With MACE-MPA-0+D3(BJ) (machine-learned potential), we obtain for ZnSnO2 (P4mm) an atomic volume of 16.5 Å^3/atom.

Calculations on MgCd$_2$Te$_3$ (Imm2, #44) with SCAN yield an atomic volume of 34.3 Å^3/atom.

With MACE-MPA-0 (machine-learned potential), we obtain for Ba$_3$HfZr$_2$O$_9$ (P4/mmm, #123) an atomic volume of 15.2 Å^3/atom.

Calculations on filled skutterudite Co4NaSb12 with PBEsol yield an atomic volume of 21.8 Å^3/atom.

Calculations on GaBNP (P$\bar{6}$m2, #187) with PBE+D3(BJ) yield an atomic volume of 14.8 Å^3/atom.

With PBEsol, we obtain for As$_2$O$_5$ (diarsenic pentoxide) (Fdd2, #43) (+2.4% biaxial strain in the (100) plane) an atomic volume of 15.9 Å^3/atom. Experimentally, unstrained As2O5 (P212121) has a volume of 12.07 Å³/atom (diffraction).

With PBE, we obtain for YScN$_2$ (I4$_1$/amd, #141) an atomic volume of 13.2 Å^3/atom.

Calculations on Cs2PtI6 (Fm-3m) with LDA yield an atomic volume of 37.2 Å^3/atom. Experimentally, it has a volume of 38.59 Å³/atom (diffraction).